First-principles data

formula & symmetry & system & expt. & theory & result \\
\hline
AsAlNP & Pmm2 & - & - & DFT (r2SCAN) & formation enthalpy -0.14 eV/atom \\
rock-salt SrS & Fm-3m & +1.5% shear strain between [001] and [110] & unstrained SrS (NaCl structure, Fm-3m): smallest direct gap 4.83 eV (2 K, at X) & DFT-PBE & calculated smallest direct gap 2.932 eV \\
SnSi$_{7}$ & P-4m2 & - & - & DFT-PBEsol & θ$_{D}$ from elastic constants 496.2 K \\
wurtzite ZnTe & - & (0001) plane strained biaxially by -3.6% & unstrained ZnTe (P63mc): volume 27.59 Å³/atom (diffraction) & AM05 & mean atomic volume 26.8 Å³/atom \\